Computed values

r²SCANh gives CdCl2-type NiI2 [R-3m] a unit-cell edge length a of 3.965 angstrom and a length of lattice vector c of 20.804 angstrom. In the lab, it shows a = 3.927 Å (CdCl2 type).
vdW-DF3-opt2 gives monoclinic Ba3Sr2Ti5O15 [C2/m] a unit-cell edge length a of 16.777 angstrom, a cell length b of 5.598 angstrom, a length of lattice vector c of 6.855 angstrom and a ∠(a, c) of 105.80 deg.
DFT-HSE06 predicts that rhombohedral AgBiP2Se6 [R-3] has a unit-cell edge length a of 6.710 angstrom and a length of lattice vector c of 44.077 angstrom. In experiments on it, a = 6.644, c = 39.636 Å (powder X-ray diffraction).
DFT-PBE gives tetragonal Li2EuGeS4 [I-42m] a unit-cell edge length a of 6.554 angstrom and a length of lattice vector c of 7.741 angstrom. As measured, it has a = 6.545, c = 7.696 Å (tetragonal, 173 K).
DFT-HSE06 predicts that chalcopyrite ZnGeAs2 [I-42d] has a unit-cell edge length a of 5.698 angstrom and a length of lattice vector c of 11.234 angstrom. In experiments on it, a = 5.67, c = 11.15 Å.
r²SCAN+D4 predicts that Ti4O7 [P-1] has a unit-cell edge length a of 5.579 angstrom, a cell length b of 6.904 angstrom, a length of lattice vector c of 7.092 angstrom, an α of 64.19 deg, a ∠(a, c) of 71.15 deg and a γ of 74.94 deg. Measurements on it find a = 5.593 Å (X-ray diffraction, on the paper's own axes).
AM05 gives monoclinic BaSnS2 [P21/c] a unit-cell edge length a of 6.077 angstrom, a cell length b of 12.242 angstrom, a length of lattice vector c of 6.250 angstrom and a ∠(a, c) of 95.93 deg. Experiment gives BaSnS2 (P21/c) a = 6.092, b = 12.162, c = 6.246 Å (monoclinic, P21/c setting, powder XRD, on the paper's own axes).
PBE0 gives tetragonal TmNi2B2C [I4/mmm] a unit-cell edge length a of 3.480 angstrom and a length of lattice vector c of 10.320 angstrom. In experiments on it, a = 3.487, c = 10.586 Å (295 K, neutron diffraction).
AM05 gives orthorhombic BiO(IO3) [Pca21] a unit-cell edge length a of 5.628 angstrom, a cell length b of 11.120 angstrom and a length of lattice vector c of 5.712 angstrom. Experiment gives BiO(IO3) (Pca21) a = 5.658, b = 11.039, c = 5.748 Å (296 K, diffraction, on the paper's own axes).
DFT-r2SCAN gives eitelite Na2Mg(CO3)2 a unit-cell edge length a of 4.929 angstrom and a length of lattice vector c of 16.250 angstrom. In the lab, Na2Mg(CO3)2 (R-3) shows a = 4.938, c = 16.388 Å (298 K, synchrotron powder XRD).
LAK gives rhombohedral B4C a unit-cell edge length a of 5.655 angstrom and a length of lattice vector c of 12.120 angstrom. Experimentally, B4C (R-3m) has a = 5.6, c = 12.086 Å.
DFT-PBEsol gives half-Heusler YPtSb a unit-cell edge length a of 6.529 angstrom. Experiment gives YPtSb (F-43m) a = 6.532 Å (powder).